{"compound": "MgCdSi2As4", "space_group": "I-4, no. 82", "method": "DFT (r2SCAN)", "low-frequency dielectric constant": 12.2}
{"compound": "HfTaNi4Si4", "space_group": "Cmmm", "system": "at 5 GPa", "method": "DFT-PBEsol", "volume per atom [Å³/atom]": 12.6}
{"compound": "rutile IrO2", "method": "hybrid DFT (HSE06)", "volume per atom [Å³/atom]": 10.4, "observed": "volume 10.68 Å³/atom (diffraction)"}
{"compound": "PbLaZnNbO6", "space_group": "R3, no. 146", "method": "DFT (LDA)", "remark": "doubtful: it includes the strain energy of another functional's geometry", "formation energy [eV per atom]": -2.65}
{"compound": "CaLaPd2As2 (calcium lanthanum palladium arsenide)", "space_group": "P-3m1, no. 164", "method": "PET-OMat-S (machine-learned potential)", "remark": "without LO-TO splitting", "top zone-centre optical mode [1/cm]": 209}
{"compound": "intermetallic NiCu3In2", "space_group": "P-3m1, no. 164", "method": "DFT-PBEsol", "remark": "without LO-TO splitting", "top zone-centre optical mode [1/cm]": 201}
{"compound": "Lu4N2O3", "space_group": "C2/m, no. 12", "method": "DFT (r2SCAN)", "formation energy [eV per atom]": -2.83}
{"compound": "Mo2Si3C5", "space_group": "R3m, no. 160", "method": "DFT-PBEsol", "formation energy [eV per atom]": 0.09}